SG4 predicts that beta-MoGe2 (I4/mmm) (-2.4% biaxial strain in the (100) plane) has a volume of 14.3 A^3/atom. As measured, unstrained MoGe2 (Pnma) has a volume of 15.65 Å³/atom (diffraction). PET-OMat-S+D3(BJ) (machine-learned potential) gives C4H5BrN2O (P-1) (at 3 GPa) a volume of 9.3 A^3/atom. Measurements on C4H5BrN2O (P-1) at ambient pressure find a volume of 11.53 Å³/atom (293 K, diffraction). HSE06 predicts that Rb2AuI3Br2 (P-1) has a volume of 43.5 A^3/atom. r2SCAN gives V7Mo (P4/mmm) a volume of 13.6 A^3/atom.